crystal; symmetry; system; observed; theory; remark; result
titanium nitride; -; Oᵢ⁰, in the titanium-rich limit, using a cell of 32 atoms; -; PBEsol; -; E_form 2.40 eV
platinum disulfide; P-3m1; sheet, 2-layer; -; PET-MAD-S 1.6+D3(BJ) (machine-learned potential); -; cleavage energy Ecl 0.50 J/m²
ScGaZnO₄; R3m; Cd_{Sc}, 1 out of 4; -; PBEsol; -; "total spin moment per cell 0.998 Bohr magnetons; maximum site-projected spin moment 0.120 Bohr magnetons"
B₂NP; P3m1; Ge_{P}, 1 out of 9; -; PBE; -; substitution energy 2.37 eV
Zr3Ga2; P4/mbm; (100) surface, 3.6 Å film; -; LDA; -; mean density of states in a window of roughly ±0.2 eV centred on EF 1.561 states/eV per atom
HfZrS₄; C2/m; sheet, 2-layer; -; optB88-vdW; -; calculated lowest direct band-gap energy E_dir 1.087 eV
GeCu₂O₄; Fddd; -; -; PBEsol; -; "length of lattice vector a 7.894 Å; cell length b 7.896 Å; c-axis lattice parameter 9.767 Å"
HfZrS₃Se; Pm; -; -; PBE+D3(BJ); -; minimum optical phonon frequency ω_min at the Γ point (imaginary modes negative) 64.96 1/cm
HfTi₃; P4/mmm; (110) facet, 4.2 Å thick film; -; PBE; -; calculated band gap Eg 0.00 eV
C49 HfSi2; Cmcm; -; -; r²SCAN; doubtful: it includes the strain energy of another functional's geometry; E_form -0.56 eV/atom
MgCd2ZnS4; P3m1; -; -; PBEsol; -; "length of lattice vector a 4.002 Å; c-axis lattice parameter 13.15 Å"
CdSn₂Cl₆; P-31m; -; -; LDA; -; "directionally averaged hole effective mass (harmonic mean) 0.603 m₀; GH 9.16 GPa; E_VRH 25.89 GPa; C11 63.62 GPa; C12 44.92 GPa; C13 47.31 GPa"
Sc₄InN₅; C2/m; -; -; PBEsol; -; electron band mass 0.41 m₀
zirconium disilicide; Cmcm; -; -; PBE; -; mean density of states in a window of roughly ±0.2 eV centred on EF 0.220 states/eV per atom
Mg₄AsCl₅; P-62m; -; -; PBEsol; -; volume per atom 24.9 A^3/atom
W₂S₃Se; P3m1; N_{S} (site 2 of 3), 1 out of 12; -; HSE03; doubtful: the step to a band edge, which was taken from another method's bands, may not hold here; calculated energy gap between occupied and unoccupied states 0.000 eV
LiNiO2; I41/amd; -; -; PBE; -; "length of lattice vector a 4.008 Å; c-axis lattice parameter 8.326 Å"
chalcopyrite CuInS2; I-42d; -; formation enthalpy -222 kJ/mol (give or take 0.034, from 902 to 1,110 K, by Knudsen-cell mass spectrometry); PBE; -; E_form -0.49 eV/atom
ZrTiN2; R-3m; neutral H interstitial, 32-atom cell; -; PBE; -; maximum change in position of a host atom 0.125 Å
CuAgBr2; R3m; -; -; PBEsol; -; E_form -0.34 eV/atom
In₂Ga₂STe₃; P3m1; Pb_{In} (next to 1 In and 3 Te), 1 out of 8; -; r²SCAN+D3(BJ); doubtful: the moment doesn't fit the electron count, so bands are partly filled on this k-mesh; "total spin moment per cell 0.772 Bohr magnetons; maximum site-projected spin moment 0.131 Bohr magnetons"
LiGaSSe; Pmn2₁; (100) facet, 5.8 Å thick film; -; PBEsol; -; γ_surf 0.37 J/m²
Li₂VCoP₂; P-4m2; -; -; PBE; -; "length of lattice vector a 3.691 Å; c-axis lattice parameter 6.211 Å; volumetric mass density 3.645 g/cm^3; avg. NN distance rNN 2.420 Å; average distance between V and its 4 nearest neighbours 2.330 Å"
CrTaSe₄; Pmn2₁; -; -; MS2; -; "mean density of states in a window of roughly ±0.4 eV centred on EF 0.248 states/eV per atom; DOS spin polarization near EF 6.54 %; maximum site-projected spin moment 2.591 Bohr magnetons"
CdZn₂S₃; P3m1; Sb_{Cd}, 1 out of 4; -; r²SCAN; -; "length of lattice vector a 3.879 Å; c-axis lattice parameter 9.999 Å; average distance from the dopant site to its 4 nearest neighbors 2.698 Å; relative variation of the volume per atom 1.232 %"
Ru₂Rh₃CoAl₆; Pmmm; -; -; r²SCAN; -; mean density of states in a window of roughly ±0.4 eV centred on EF 0.272 states/eV per atom
W₃Mo₂; Fmmm; (010) facet, 8.9 Å thick film; -; PBEsol; -; mean density of states in a window of roughly ±0.2 eV centred on EF 0.840 states/eV per atom
Mg₅CdSeTe₅; Cm; -; -; r²SCAN; -; calculated band gap Eg 2.60 eV
CuSn4AuBi4; C2; -; -; PBE; -; minimum nearest-neighbour distance 2.794 Å
Ti4InAlN2; P-6m2; -; -; PBE; -; mean density of states in a window of roughly ±0.4 eV centred on EF 0.498 states/eV per atom
lithium nitride hydride; I4₁/a; (001) facet, 4.9 Å thick film; -; HSE06@PBE; -; ionization potential (IP) 3.34 eV
Pr₂TiAlO₆; R-3; -; -; LDA; -; calculated band gap Eg 0.00 eV